MnRh2Ti (space group Fm-3m, no. 225) / DFT (PBEsol) / magnetization M: 1.2 μB/atom
WC-type NbN / PET-OMat-S (machine-learned potential) / enthalpy of formation: -1.1 eV/atom; vs measured: NbN (ε, hexagonal, P63/mmc): formation enthalpy = -234 kJ/mol
double perovskite Ba2NiMoO6 (space group Fm-3m, no. 225) / PBE+U / maximum local spin moment: 1.738 μ_B; vs measured: ordered moment = 2.04 μB (for Ni, neutron powder diffraction)
Li3AsO4 (space group Pnma, no. 62), at the lattice parameters of Li3PO4 / DFT-LDA / computed Eg (direct): 4.513 eV
FeCo2Cu (space group P4/mmm) / EAM (force field) / atomic volume: 11 Å^3/atom
wurtzite MgTe (space group P63mc), started as Cmc21 / DFT-LDA / energy relative to wurtzite: 0.00 meV atom⁻¹
AlTaO4 (space group P-4m2) / HSE06@PBE / computed Eg (direct): 5.045 eV
rock-salt ZnS (space group Fm-3m) / PBE+D3 / enthalpy of formation: -0.6 eV/atom; vs measured: ZnS (zincblende, F-43m): formation enthalpy = -206 kJ/mol (298.15 K)
CuO (space group P42/mmc, no. 131), +1.5% [110]/[001] shear strain / DFT (PBE) / ⟨dNN⟩: 1.956 angstrom / shortest Cu–neighbor distance in the first coordination shell: 1.956 angstrom / longest Cu–X distance (X = first-shell neighbor): 1.960 angstrom
HfTi3 (space group Imm2, no. 44), uniaxial strain ε = -2.4% along [100] / DFT (PBEsol) / a: 2.919 angstrom / b-axis length: 9.445 angstrom / unit-cell edge length c: 5.178 angstrom / crystallographic density Dx: 7.493 g/cm³ / ⟨dNN⟩: 2.894 angstrom / shortest Ti–neighbor distance in the first coordination shell: 2.894 angstrom
η2-AlCu (space group C2/m), +2.4% biaxial strain in the (100) plane / DFT (PBE) / longest Al–X distance (X = first-shell neighbor): 3.119 angstrom / lattice strain perpendicular to the (100) planes: -1.445 %
GaSbSTe2, two-dimensional crystal / LAK (remark: doubtful) / EA: 5.2 eV
Hf2TiMoO8 (space group Cm, no. 8) / DFT (PBEsol) / average distance from the Mo site to its first coordination shell: 1.808 angstrom
In2AlSb3 (space group P3m1, no. 156) / PET-OMAD-S (machine-learned potential) / stiffness matrix element C44: 20.90 GPa / Poisson's ratio (Hill): 0.279 / Vickers hardness predicted by an empirical model: 3.582 GPa / polycrystalline longitudinal sound velocity: 3.834 km/s / transverse sound velocity vt of the polycrystalline aggregate: 2.122 km/s / Debye temperature (elastic): 220.2 K
Ta3Hg (space group Pm-3m, no. 221) / DFT (PBEsol) / density of states N(E) averaged over approximately EF ± 0.2 eV: 1.175 states/eV per atom / average vF: 3.931 10⁵ m/s
CsCrP2Se7 (space group C2, no. 5), pressurized to 2 GPa / PET-OMat-S (machine-learned potential) / atomic volume: 28 Å^3/atom
CuSb2GaSe5 (space group P3m1, no. 156) / r2SCAN+D3(BJ) / density of states N(E) averaged over approximately EF ± 0.2 eV: 0.191 states/eV per atom
HfSi2O6 (space group C222, no. 21), (100) in-plane biaxial strain of -0.8% / PBE0 / computed band gap: 7.3 eV
alpha-Si3N4, (10-10) in-plane biaxial strain of +1.6% / DFT (PBE) / unit-cell edge length c: 5.751 angstrom / crystallographic density Dx: 3.050 g/cm³ / ⟨dNN⟩: 1.750 angstrom / shortest N–neighbor distance in the first coordination shell: 1.743 angstrom / longest N–X distance (X = first-shell neighbor): 1.778 angstrom / lattice strain perpendicular to the (10-10) planes: -0.997 %; vs measured: unstrained Si3N4 (trigonal, P31c): density = 3.17 g/cm³; unstrained Si3N4 (α, P31c): a = 7.765, c = 5.622 Å
LaRe3Si2 (space group P6/mmm, no. 191) / rSCAN (remark: doubtful: the k-mesh, or the interpolation on it, may be too coarse) / density of states N(E) averaged over approximately EF ± 0.2 eV: 0.746 states/eV per atom
K3Mo2OBr10 (space group I4/mmm, no. 139) / DFT (PBEsol) / atomic volume: 30 Å^3/atom
MoC (space group P3m1, no. 156) / PET-OMat-S (machine-learned potential) / atomic volume: 12 Å^3/atom
WMoN2 (space group Pmc21, no. 26) / r2SCAN meta-GGA / atomic volume: 10 Å^3/atom
fluorite-type MgF2 / DFT (PBE) (remark: without LO-TO splitting) / maximum zone-center phonon frequency (no LO-TO splitting): 380 cm-1; vs measured: MgF2 (rutile, P42/mnm): highest zone-centre phonon = 511.2 cm⁻¹ (single crystal, 300 K, Raman spectroscopy)